{"compound": "CoFeAs₂O₈", "space_group": "C2, No. 5", "method": "PBE+U", "V/N [Å³ per atom]": 9.8}
{"compound": "Sr2TiSnO6", "space_group": "Fm-3m", "system": "+1% uniaxial strain along [110]", "method": "rigid-ion Morse (force field)", "V/N [Å³ per atom]": 12.8}
{"compound": "Zr₂LaKO₆", "space_group": "I-42m, No. 121", "system": "ε_biax = -2.4% in the (001) plane", "method": "r2SCAN", "V/N [Å³ per atom]": 13.5}
{"compound": "Ga6TeS2Se3", "space_group": "P321", "system": "-2.4% biaxial strain in the (0001) plane", "method": "PBE+D3(BJ)", "V/N [Å³ per atom]": 23.8}
{"compound": "MoZrO₅", "space_group": "Pm, No. 6", "system": "ε_biax = -2% in the (010) plane", "method": "PBEsol", "V/N [Å³ per atom]": 13.0}
{"compound": "SnTiCa₂O₆", "space_group": "P4/mmm, No. 123", "system": "at p = 12 GPa", "method": "rigid-ion Morse (force field)", "V/N [Å³ per atom]": 11.5}
{"compound": "CoNi3Si8", "space_group": "Pm-3m", "system": "-1% biaxial strain in the (111) plane", "method": "GFN1-xTB (tight binding)", "V/N [Å³ per atom]": 14.4}
{"compound": "defect chalcopyrite cadmium thiogallate", "space_group": "I-4, No. 82", "method": "PBEsol", "V/N [Å³ per atom]": 22.2, "experiment": "volume 22.37 Å³/atom (diffraction)"}
{"compound": "palladium diphosphide", "space_group": "C2/c, No. 15", "system": "ε_biax = +1.5% in the (001) plane", "method": "r2SCAN", "V/N [Å³ per atom]": 17.1}
{"compound": "face-centered cubic gold", "method": "r2SCAN+SOC", "V/N [Å³ per atom]": 17.4, "experiment": "volume 16.88 Å³/atom (293 K, diffraction)"}
{"compound": "MgZnAsF", "space_group": "P3m1", "system": "at 2 GPa", "method": "PBEsol", "V/N [Å³ per atom]": 19.5}
{"compound": "FeMn₃La₄Si₄", "space_group": "Pmm2, No. 25", "method": "MACE-MPA-0 (machine-learned potential)", "V/N [Å³ per atom]": 20.8}
{"compound": "HfSiC2", "space_group": "P63mc", "system": "at 7.5 GPa", "method": "WC", "V/N [Å³ per atom]": 12.7}
{"compound": "Al₂NiCo", "space_group": "P2/m, No. 10", "system": "ε_biax = +1.5% in the (010) plane", "method": "MACE-MPA-0 (machine-learned potential)", "V/N [Å³ per atom]": 12.5}
{"compound": "Al₂Ga₃InN₆", "space_group": "Cm, No. 8", "system": "ε_biax = -1.5% in the (001) plane", "method": "PET-OMat-S (machine-learned potential)", "V/N [Å³ per atom]": 11.8}
{"compound": "NbTiN₂", "space_group": "P4/mmm, No. 123", "method": "r2SCAN", "V/N [Å³ per atom]": 10.2}